Within B3LYP, ZnAs (space group Pbca, #61) is found to have a volume of 21 Å³/atom. In the lab, it shows a volume of 19.46 Å³/atom (100 K, diffraction).
Within B3LYP, IrEuGe3 (space group I4mm, #107) is found to have an elastic constant C33 of 148 GPa, an elastic constant C44 of 31.2 GPa and an elastic constant C66 of 37.0 GPa.
Within GGA-PBEsol, weissbergite (TlSbS2) (space group P-1) is found to have a calculated least direct gap of 1.01 eV. Experimentally, it has a smallest direct gap of 1.69 eV (300 K, reflectivity).
Within PBE0, inverse spinel In2MgS4 (space group Imma, #74) is found to have a volume of 22 Å³/atom. In experiments on In2MgS4 (Fd-3m), the volume is 21.80 Å³/atom (diffraction).